## V6Fe11B5 in C2/m
GGA-PBE results
net magnetic moment μ: 0.48 μB per atom

## CdMoF6 in R-3, biaxially strained by -1.6% in the (0001) plane
r²SCAN results
net magnetic moment μ: 0.25 μB per atom

## TiFeSb in P63mc
DFT-LDA results
net magnetic moment μ: 0.26 μB per atom

## HfFe2O in Cmmm, spins parallel
HLE17 results
net magnetic moment μ: 1.36 μB per atom

## VCo2Ga in Fm-3m
WC results
net magnetic moment μ: 0.50 μB per atom
expt.: saturation moment per atom = 0.48 μB (L2_1 Heusler)

## Dy3Zn3Si2Ge in P-62m
HISS results
net magnetic moment μ: 1.77 μB per atom

## W3VSe8 in P-6m2, biaxially strained by +1.6% in the (10-10) plane
MS0 results
net magnetic moment μ: 0.08 μB per atom

## Ti2Cu3 in Cmcm, sheared by +1.5% between the [001] and [100] axes
r²SCAN results
net magnetic moment μ: 0.29 μB per atom

## Sc2MnNi3 in Cmmm, uniaxial strain ε = +0.8% along [001]
DFT-LDA results
net magnetic moment μ: 0.64 μB per atom

## TaFe4Cd in F-43m
SOGGA11 results
net magnetic moment μ: 1.02 μB per atom

## Ti2FeIr2PdZnGa in I212121, uniaxial strain ε = -1.2% along [100]
HSE results
net magnetic moment μ: 0.22 μB per atom

## FePd4Ni4 in C2/m, -1% biaxial strain in the (100) plane
r²SCAN results
net magnetic moment μ: 0.88 μB per atom

## Co2Ru2Ni3 in R3m
GGA-PBEsol results
remark: doubtful
net magnetic moment μ: 0.62 μB per atom

## MnPtNiGa in F-43m, at p = 8 GPa
DFT-LDA results
net magnetic moment μ: 0.97 μB per atom

## MnGe2 in P4/mmm, in the ferromagnetic phase
GGA-PBEsol results
net magnetic moment μ: 0.22 μB per atom

## ScMnSi in P4/nmm
r²SCAN results
net magnetic moment μ: 0.82 μB per atom

## Ba2Fe2OSe2Br2 in I4/mmm
DFT-LDA results
net magnetic moment μ: 0.87 μB per atom

## MoAl2SbO8 in Cmmm
GGA-PBEsol results
remark: not the ground state
net magnetic moment μ: 0.08 μB per atom

## KMnVF6 in P312, -3% biaxial (0001) strain at constant perpendicular cell length
LDA+U results
net magnetic moment μ: 0.78 μB per atom

## Co3Ni in P-6m2, biaxially strained by +0.5% in the (0001) plane
WC results
net magnetic moment μ: 1.38 μB per atom

## BaMnAs2 in I4/mmm, at p = 1.5 GPa
GAM results
net magnetic moment μ: 0.00 μB per atom

## Cs4CrTe4 in I-42m
MGGAC results
net magnetic moment μ: 0.22 μB per atom

## RuNiPtGa in F-43m, using the RuNiPtAl cell parameters
WC results
net magnetic moment μ: 0.00 μB per atom

## Mn3Pt2Fe3 in R-3m, at p = 1.5 GPa
GGA-PBEsol results
remark: not the ground state
net magnetic moment μ: 1.96 μB per atom

## alpha-iron, +3% biaxial (110) strain at constant perpendicular cell length
PBEsol+SOC results
net magnetic moment μ: 2.22 μB per atom
expt.: unstrained Fe (Im-3m): saturation moment per atom = 2.22 μB (bulk)

## CaMnO2 in P4/mmm, on the lattice of CaFeO2
GGA-PBEsol results
net magnetic moment μ: 0.80 μB per atom

## L12 FePd3 in Pm-3m, at p = 5 GPa
HSE results
net magnetic moment μ: 1.14 μB per atom
expt.: FePd3 (Cu3Au type, Pm-3m) at ambient pressure: saturation moment per atom = 1 μB (approximate value)

## La3FeGaS7 in P63, (0001)-layered antiferromagnetic order
GGA-PBEsol results
net magnetic moment μ: 0.00 μB per atom

## UCoGa in P-62m
TM results
net magnetic moment μ: 0.45 μB per atom
expt.: saturation moment per atom = 0.1867 μB (1.8 K, spontaneous magnetisation along c)

## Pt2Co3 in P-3m1
PBEsol+SOC results
net magnetic moment μ: 1.27 μB per atom

## Y2CoNi4Si3 in P-4m2, at p = 2 GPa
GGA-PBEsol results
net magnetic moment μ: 0.20 μB per atom

## Fe5Co6Ga in Cmmm, sheared by +1.5% between the [001] and [010] axes
HSE results
net magnetic moment μ: 2.08 μB per atom